{"formula": "Hg3Zn5S6Se2", "sg": "P3m1", "xc": "HSE06", "computed band gap [eV]": 0.76}
{"formula": "CsRbK2Ca4Bi4", "sg": "I4mm", "xc": "HSE06", "computed band gap [eV]": 1.38}
{"formula": "Nb3Ti2Se7Te3", "sg": "P3m1", "xc": "r2SCAN+rVV10", "density of states within about 0.4 eV of the Fermi level [states/eV per atom]": 0.493}
{"formula": "RbZnP", "sg": "P-6m2", "xc": "PBEsol", "remark": "doubtful", "static dielectric constant": 11.9}
{"formula": "TaPt7", "sg": "C2/m", "xc": "r2SCAN-L", "remark": "doubtful: it includes the strain energy of another functional's geometry", "formation energy [eV per atom]": -0.40}
{"formula": "Y2Ag2In3", "sg": "C2/m", "xc": "r2SCAN", "density [g/cm³]": 7.470, "mean distance to the nearest neighbour [Å]": 2.890, "lattice constant a [Å]": 10.99, "lattice constant b [Å]": 4.492, "lattice constant c [Å]": 7.304, "β of the conventional cell [°]": 114.6}
{"formula": "BaLa2PdO5", "sg": "P4/mbm", "xc": "Hartree-Fock", "onset of strong absorption (10 per μm) [eV]": 13.53, "reflectance at 589 nm [%]": 6.676, "refractive index at 589 nm": 1.697, "extinction coefficient at 589 nm": 0.000, "refractive index at 193 nm": 1.756, "extinction coefficient at 193 nm": 0.000}
{"formula": "Li5SbO5", "sg": "C2/m", "xc": "PBEsol", "formation energy [eV per atom]": -1.97}
{"formula": "FeTi2Si2", "sg": "P4/mbm", "xc": "r2SCAN", "remark": "doubtful", "formation energy [eV per atom]": -0.66}
{"formula": "VNi5", "sg": "F-43m", "xc": "r2SCAN", "density [g/cm³]": 8.629, "mean distance to the nearest neighbour [Å]": 2.399, "lattice constant a [Å]": 6.424, "mean distance from the V site to its 16 nearest neighbours [Å]": 2.693}
{"formula": "BeMg2SeTe2", "sg": "Imm2", "xc": "HSE06", "volume [Å³ per atom]": 27.1}
{"formula": "BaGe7P12", "sg": "R-3", "xc": "MACE-MPA-0 (machine-learned potential)", "volume [Å³ per atom]": 21.7}
{"formula": "YLuO3", "sg": "Pnma", "case": "-1.5% biaxial strain in the (100) plane", "xc": "HSE06", "computed smallest direct gap [eV]": 6.268}
{"formula": "HfTa2N", "sg": "Cmc2_1", "xc": "OFR2", "computed band gap [eV]": 0.00}
{"formula": "Sc4SiO8", "sg": "C2/m", "xc": "PBEsol", "volume [Å³ per atom]": 11.3}
{"formula": "C10H4Cl2N4S4", "sg": "P21/c", "xc": "TM", "computed band gap [eV]": 1.06}
{"formula": "MgSc2Co", "sg": "P4/mmm", "xc": "PBEsol", "lowest optical phonon at the zone centre (negative if imaginary) [cm⁻¹]": 130.6}
{"formula": "RbMnSb", "sg": "P4/nmm", "xc": "vdW-DF2", "hole mass (harmonic mean over directions) [m_e]": 0.790, "largest spin moment on one atom [μB]": 3.625, "magnetocrystalline anisotropy (positive for an easy axis) [meV/atom]": 0.175, "magnetocrystalline anisotropy per volume (positive for an easy axis) [MJ/m³]": 0.941, "orbital moment of the most magnetic element [μB]": 0.057, "experiment": "ordered moment = 4.22 μB (for Mn, at 9.9 K, by neutron diffraction)"}
{"formula": "ZrNb6C2N5", "sg": "Imm2", "xc": "HSE06", "formation energy [eV per atom]": -1.05}
{"formula": "Co4Pt3Mn2", "sg": "C2/m", "case": "-3.6% (001) biaxial strain", "xc": "r2SCAN", "density of states within about 0.2 eV of the Fermi level [states/eV per atom]": 0.598, "spin polarisation near the Fermi level [%]": -48.31, "largest spin moment on one atom [μB]": 3.800}
{"formula": "NbPt2S4Se2", "sg": "C2/m", "case": "at 3 GPa", "xc": "r2SCAN+D3(BJ)", "density of states within about 0.2 eV of the Fermi level [states/eV per atom]": 0.448}
{"formula": "Sc6Ru3Rh2", "sg": "Immm", "xc": "PBEsol+DMFT", "largest lasting moment of a d shell in the paramagnet [μB]": 0.058, "largest instantaneous moment of a d shell [μB]": 1.418, "mass enhancement of the quasiparticles": 1.046}
{"formula": "Nb2WCo5", "sg": "Imm2", "xc": "r2SCAN", "density of states within about 0.2 eV of the Fermi level [states/eV per atom]": 1.089}
{"formula": "Nb4Co3", "sg": "P6/mmm", "xc": "HSE06", "computed band gap [eV]": 0.00}
{"formula": "Sc2Te3", "sg": "R-3c", "xc": "r2SCAN+rVV10", "hole mass (harmonic mean over directions) [m_e]": 0.186}
{"formula": "InGa2NAs2", "sg": "P3m1", "xc": "OFR2", "density of states within about 0.4 eV of the Fermi level [states/eV per atom]": 0.132}
{"formula": "Pt7In3", "sg": "C2/m", "case": "-0.8% strain applied along the [010] axis", "xc": "r2SCAN", "computed band gap [eV]": 0.00}
{"formula": "Ta2Ni12AlGa", "sg": "I4/mmm", "xc": "PET-OMat-S (machine-learned potential)", "lowest optical phonon at the zone centre (negative if imaginary) [cm⁻¹]": 108.5}
{"formula": "In2Au4BiSb", "sg": "Amm2", "case": "+1.6% strain applied along the [010] axis", "xc": "r2SCAN", "remark": "doubtful", "energy relative to the unstrained cell [meV/atom]": 0.482}
{"formula": "HfPtAu7", "sg": "Imm2", "xc": "SevenNet-0 (machine-learned potential)", "bulk modulus [GPa]": 138}
{"formula": "C6H28N6S6Pb2", "sg": "P-1", "xc": "PBEsol", "shear modulus (Hill average) [GPa]": 5.63, "Young's modulus (Hill average) [GPa]": 14.71, "Poisson's ratio (Hill average)": 0.307, "longitudinal speed of sound in a polycrystal [km/s]": 2.873, "transverse speed of sound in a polycrystal [km/s]": 1.516}
{"formula": "Rb2FeF5", "sg": "P4/mmm", "case": "-3% strain applied along the [001] axis", "xc": "LDA+U", "magnetic moment [μB per atom]": 0.00}